Calculations on Ba3Zr2S7 (space group P42/mnm) (on the r2SCAN+rVV10 structure) with DFT-HSE06 yield a theoretical energy band gap of 1.58 eV. In the lab, it shows a band gap of 1.28 eV (single crystal, 295 K, photoluminescence peak).
Calculations on TiS3 (space group P21/m) with DFT-HSE06 yield a theoretical energy band gap of 1.04 eV. In the lab, it shows an optical gap of 1.0 eV (rounded literature value).
With vdW-DF3-opt2, we obtain for orthorhombic LuFeO3 (space group Pnma) a theoretical energy band gap of 0.45 eV. Experimentally, LuFeO3 (Pnma) has an optical gap of 2.06 eV (orthorhombic perovskite, powder, direct-transition Tauc fit, UV-vis absorbance).
Calculations on Bi2Hg3S2Cl8 (space group C2/m) (based on the r²SCAN-rVV10 crystal structure) with GLLB-SC yield a theoretical energy band gap of 4.83 eV. In experiments on Bi2Hg3S2Cl8 (C2/m), the band gap is 3.26 eV (optical measurement).
With PBE0, we obtain for pyrochlore Sn2Ta2O7 (at the r2SCAN geometry) a theoretical energy band gap of 3.03 eV.
With r2SCAN0, we obtain for chalcopyrite AgGaSe2 (space group I-42d) (at the r2SCAN geometry) a theoretical energy band gap of 2.31 eV. When it is measured, the band gap is 1.83 eV.
Calculations on Cs2PdSe8 (space group I41/acd) with rev-vdW-DF2 yield a theoretical energy band gap of 1.05 eV.
With DD-RSH-CAM with spin-orbit coupling, we obtain for Cu2ZnGeSe4 (space group I-4) (on the r2SCAN structure) a theoretical energy band gap of 1.34 eV. In the lab, it shows a band gap of 1.38 eV (powder, diffuse reflectance).
With DFT-PBEsol, we obtain for CsInCl3 (space group I4/m) a theoretical energy band gap of 1.73 eV. Measurements on it find an optical gap of 2.9 eV (charge-ordered distorted double perovskite, 300 K, optical absorbance in diamond anvil cell).
Calculations on LiInS2 (space group Pna21) (on the r2SCAN structure) with an optimally tuned hybrid with spin-orbit coupling yield a theoretical energy band gap of 4.01 eV. In the lab, LiInS2 (Pna21) shows a band gap of 3.57 eV (orthorhombic, direct).
With DFT-PBE, we obtain for SrMgF4 (space group P21) a theoretical energy band gap of 6.71 eV.
Calculations on chalcopyrite CdSiAs2 (space group I-42d) with HSE06+D3 yield a theoretical energy band gap of 1.69 eV. As measured, it has a band gap of 1.55 eV (chalcopyrite, at Γ).
With DFT-PBE, we obtain for Rb3Nb2AsSe11 (space group Cc) a theoretical energy band gap of 1.19 eV.
With r2SCAN0, we obtain for NaBaP3O9 (space group P212121) a theoretical energy band gap of 8.73 eV.
With DFT-HSE06, we obtain for InSb2S4Cl (space group C2/m) a theoretical energy band gap of 2.30 eV. Experimentally, it has a band gap of 1.8 eV (UV-vis diffuse reflectance).
Calculations on pyrite-type SiP2 with revPBE+D3 yield a theoretical energy band gap of 0.00 eV. Experimentally, SiP2 (Pnma) has an optical gap of 2.06 eV (5.5 K, A-exciton photoluminescence).
With LC-ωPBE, we obtain for NaSc(SeO3)2 (space group Pnma) (at the r2SCAN geometry) a theoretical energy band gap of 10.84 eV. In the lab, it shows an optical gap of 5.5 eV (298 K, UV-vis diffuse reflectance).
With r2SCANh, we obtain for NiPS3 (space group C2/m) (on the r2SCAN+rVV10 structure) a theoretical energy band gap of 2.66 eV. In experiments on it, the optical gap is 1.6 eV (monoclinic).
Calculations on Ba2BiInSe5 (space group Cmc21) (based on the r²SCAN-rVV10 crystal structure) with PBEsol-1/2 yield a theoretical energy band gap of 1.91 eV. Measurements on it find a band gap of 1.4 eV.
Calculations on zero-dimensional perovskite Cs4PbBr6 (space group R-3c) with DFT-HSE06 yield a theoretical energy band gap of 4.77 eV. Experimentally, Cs4PbBr6 (R-3c) has an optical gap of 3.94 eV (single crystal, 295 K, optical absorption).
Calculations on zinc-blende ZnSe (space group F-43m) with r2SCAN+rVV10 yield a theoretical energy band gap of 1.88 eV. Experiment gives it a band gap of 2.8 eV (cubic).
With r2SCANh, we obtain for rutile PbO2 a theoretical energy band gap of 0.00 eV. Experiment gives it an optical gap of 1.7 eV (β).
Calculations on fluorite-type SrCl2 (space group Fm-3m) (based on the r²SCAN-rVV10 crystal structure) with G₀W₀@r2SCAN yield a theoretical energy band gap of 8.11 eV. When it is measured, the band gap is 7.5 eV (Cl K and L2).
With DD-r2SCANH with spin-orbit coupling, we obtain for rock-salt BaSe (based on the r²SCAN-rVV10 crystal structure) a theoretical energy band gap of 3.34 eV. In experiments on it, the band gap is 3.6 eV.